MgP4O6Cl10 (P-1): theory against experiment

### Density
| source | value | notes |
|---|---|---|
| experiment | 2.04 g/cm³ | single crystal, X-ray density, X-ray diffraction |
| r2SCAN+rVV10 | 2.13 g/cm³ | calculated |

### Volume
| source | value | notes |
|---|---|---|
| experiment | 23.18 Å³/atom | diffraction |
| r2SCAN+rVV10 | 22.22 Å³/atom | calculated |